Q: What does PET-OMat-S (machine-learned potential) give for TaTi3P2 [I4mm]?
A: The G_VRH is 88.64 GPa, the polycrystalline Young's modulus (Hill) is 226.6 GPa, the stiffness matrix element C11 is 251.7 GPa, the stiffness matrix element C12 is 143.1 GPa, the stiffness matrix element C13 is 102.4 GPa and the stiffness matrix element C33 is 333.4 GPa.

Q: What does PET-OMat-S (machine-learned potential) give for Al3Te4 [C2/m]?
A: The G_VRH is 18.22 GPa, the polycrystalline Young's modulus (Hill) is 47.30 GPa, the polycrystalline Poisson's ratio ν (Hill average) is 0.298, the polycrystalline longitudinal sound velocity is 3.504 km/s, the aggregate shear-wave velocity V_S is 1.879 km/s and the Debye temperature from elastic constants is 207.7 K.

Q: What does PET-OMat-S (machine-learned potential) give for TiNbSb [#62]?
A: The G_VRH is 58.72 GPa, the polycrystalline Young's modulus (Hill) is 152.8 GPa, the energy relative to the I4mm phase is -15.15 meV atom⁻¹, the polycrystalline Poisson's ratio ν (Hill average) is 0.301, the polycrystalline longitudinal sound velocity is 5.261 km/s and the aggregate shear-wave velocity V_S is 2.808 km/s.

Task: estimate the rev-vdW-DF2 result for MgAl2SnO6 [#164].
Answer: G_VRH 58.71 GPa, polycrystalline Young's modulus (Hill) 144.0 GPa, stiffness matrix element C11 291.5 GPa, stiffness matrix element C12 98.11 GPa, stiffness matrix element C13 46.01 GPa and stiffness matrix element C33 63.35 GPa

Q: What does SevenNet-0 (machine-learned potential) give for Zr4TiS5 [#12]?
A: The G_VRH is 38.57 GPa, the polycrystalline Young's modulus (Hill) is 103.6 GPa, the polycrystalline Poisson's ratio ν (Hill average) is 0.343, the polycrystalline longitudinal sound velocity is 5.698 km/s, the aggregate shear-wave velocity V_S is 2.788 km/s and the Debye temperature from elastic constants is 348.3 K.

Q: What does PET-OMat-S (machine-learned potential) give for HfTi2MoC2N2 [#1]?
A: The G_VRH is 159.6 GPa, the polycrystalline Young's modulus (Hill) is 396.8 GPa, the ω_max(Γ) of the simulation cell is 700.2 cm⁻¹, the E − E(Imm2 ordering) is -5.683 meV atom⁻¹, the polycrystalline Poisson's ratio ν (Hill average) is 0.243 and the polycrystalline longitudinal sound velocity is 7.532 km/s.

Q: What does MACE-MPA-0 (machine-learned potential) give for ilmenite-type calcium stannate?
A: The G_VRH is 55.50 GPa, the polycrystalline Young's modulus (Hill) is 144.6 GPa, the stiffness matrix element C11 is 229.8 GPa, the stiffness matrix element C12 is 112.0 GPa, the stiffness matrix element C13 is 68.51 GPa and the stiffness matrix element C33 is 168.5 GPa.
Experimentally, CaSnO3 (Pnma) has a shear modulus of 88 GPa (powder, ultrasonic interferometry).

Q: What does SevenNet-l3i5 (machine-learned potential) give for VRu7 [#187]?
A: The G_VRH is 80.18 GPa, the polycrystalline Young's modulus (Hill) is 221.7 GPa, the stiffness matrix element C11 is 428.9 GPa, the stiffness matrix element C12 is 265.5 GPa, the stiffness matrix element C13 is 238.9 GPa and the stiffness matrix element C33 is 481.4 GPa.

Q: What does PET-OMat-S (machine-learned potential) give for Ti5Ta [Amm2]?
A: The G_VRH is 28.46 GPa, the polycrystalline Young's modulus (Hill) is 78.91 GPa, the polycrystalline Poisson's ratio ν (Hill average) is 0.386, the polycrystalline longitudinal sound velocity is 4.811 km/s, the aggregate shear-wave velocity V_S is 2.070 km/s and the Debye temperature from elastic constants is 268.1 K.

Q: What does PET-OMAD-S+D3(BJ) (machine-learned potential) give for C16H4I4N4 [P-1]?
A: The G_VRH is 10.81 GPa, the polycrystalline Young's modulus (Hill) is 27.70 GPa and the polycrystalline Poisson's ratio ν (Hill average) is 0.281.

Q: What does PET-MAD-S 1.6 (machine-learned potential) give for TaNbAs2 [#7]?
A: The G_VRH is 91.67 GPa, the polycrystalline Young's modulus (Hill) is 230.3 GPa, the polycrystalline Poisson's ratio ν (Hill average) is 0.256, the polycrystalline longitudinal sound velocity is 5.270 km/s, the aggregate shear-wave velocity V_S is 3.018 km/s and the Debye temperature from elastic constants is 384.6 K.

Q: What does PET-OMat-S (machine-learned potential) give for H4MnSb3NS6 [R3]?
A: The G_VRH is 6.09 GPa, the polycrystalline Young's modulus (Hill) is 16.41 GPa, the stiffness matrix element C11 is 40.52 GPa, the stiffness matrix element C12 is 18.11 GPa, the stiffness matrix element C13 is 8.52 GPa and the stiffness matrix element C33 is 21.72 GPa.

Task: estimate the DFT (PBEsol) result for Nb2Co2SiGe [#115].
Answer: G_VRH 110.2 GPa, polycrystalline Young's modulus (Hill) 280.2 GPa, stiffness matrix element C11 351.0 GPa, stiffness matrix element C12 131.4 GPa and stiffness matrix element C13 130.3 GPa

Q: What does DFT (r2SCAN) give for InSbS2 [#123] (remark: doubtful: the k-mesh, or the interpolation on it, may be too coarse)?
A: The G_VRH is 18.63 GPa, the polycrystalline Young's modulus (Hill) is 50.89 GPa, the stiffness matrix element C11 is 77.43 GPa, the stiffness matrix element C13 is 49.17 GPa and the stiffness matrix element C33 is 128.9 GPa.

Task: estimate the MACE-MPA-0 (machine-learned potential) result for Ti2AuAl [#139].
Answer: G_VRH 52.48 GPa, polycrystalline Young's modulus (Hill) 139.9 GPa, stiffness matrix element C11 158.2 GPa, stiffness matrix element C12 117.9 GPa, stiffness matrix element C13 124.9 GPa and stiffness matrix element C33 232.0 GPa

Task: estimate the GFN1-xTB (tight binding) result for Ga4Al2P3As3 [#6].
Answer: G_VRH 32.47 GPa, polycrystalline Young's modulus (Hill) 82.91 GPa, polycrystalline Poisson's ratio ν (Hill average) 0.277, Vickers hardness (empirical model) 4.902 GPa, polycrystalline longitudinal sound velocity 5.140 km/s and aggregate shear-wave velocity V_S 2.855 km/s